We ran mBJ on ordered Sn₀.₅Ge₀.₂₅Si₀.₂₅O₂ [Cmm2] (-1% (001) biaxial strain) and found that its calculated smallest direct gap is 2.966 eV.

We ran DFT-PBEsol on B19 IrW [Pmma] and found that its DOS within ~0.2 eV of E_F is 0.611 states/eV per atom and its average Fermi velocity is 5.821 10⁵ m/s.

When ordered Mg₀.₃₇₅Hg₀.₃₇₅Zn₀.₂₅Se [Cmm2] is calculated with DFT-PBEsol (remark: without LO-TO splitting), the highest phonon wavenumber at q = 0 (without LO–TO splitting) is 302 cm⁻¹.

We ran GW (G0W0 from PBEsol) on ordered Zr₀.₇₅Hf₀.₂₅O₂ [P4̄3m] and found that its calculated smallest direct gap is 5.783 eV.

We ran PET-MAD-S 1.6 (machine-learned potential) on cubic LaAlO3 [Pm-3m] and found that its volume per atom is 11 Å³ per atom. Experimentally, it has a volume of 11.08 Å³/atom (diffraction).

We ran HSE06@PBE on ordered NaTa₀.₅Nb₀.₅O₃ [R3] (+2% (0001) biaxial strain) and found that its calculated smallest direct gap is 6.127 eV.

We ran PET-OMat-S (machine-learned potential) on VRuSi [F-43m] and found that its volume per atom is 16 Å³ per atom.

We ran DFT-PBE on TaNbO5 [P21/m] (remark: doubtful: it includes the strain energy of another functional's geometry) and found that its ΔE relative to the P2/m configuration is 1.239 meV/atom.

When Cu₂O₄Si [I4̄2m] is calculated with DFT (r2SCAN) (remark: not the ground state), the largest atomic spin magnetic moment is 0.689 Bohr magnetons.

We ran Tersoff (force field) on GeSi7 [R3] (-1.5% biaxial strain in the (0001) plane) and found that its volume per atom is 18 Å³ per atom.

We ran PET-OMat-S (machine-learned potential) on ordered Mg₀.₂₅Zn₀.₇₅O [R3m] (ε_[11̄00] = +3%, uniaxial) and found that its volume per atom is 12 Å³ per atom.

When AlPTe₄ [I222] is calculated with PBE+D3(BJ), the D_calc is 5.168 g/cm^3, the mean nearest-neighbour (NN) spacing is 2.539 Å, the unit-cell parameter a is 6.090 Å, the b-axis lattice constant is 6.348 Å, the lattice parameter c is 9.449 Å and the average Te-site bond length (2 nearest neighbors) is 2.585 Å.

When Ni2P [P-62m] (-3.6% uniaxial strain along [0001]) is calculated with RPBE, the DOS within ~0.2 eV of E_F is 0.623 states/eV per atom.

We ran DFT (LDA) on NbO₈RuTa₂ [Cmmm] and found that its DOS within ~0.4 eV of E_F is 0.254 states/eV per atom.

When Bi2Te3-type In₂Te₃ is calculated with r2SCAN+D3(BJ)-ATM (remark: doubtful: it includes the strain energy of another functional's geometry), the ΔE_f is -0.4 eV atom⁻¹. As measured, In2Te3 (F-43m) has a formation enthalpy of -45.8 kcal/mol (298 K).

When NbSnS2Se2 [P3m1] is calculated with r2SCAN+rVV10 (remark: doubtful: it includes the strain energy of another functional's geometry), the ΔE_f is -0.6 eV atom⁻¹.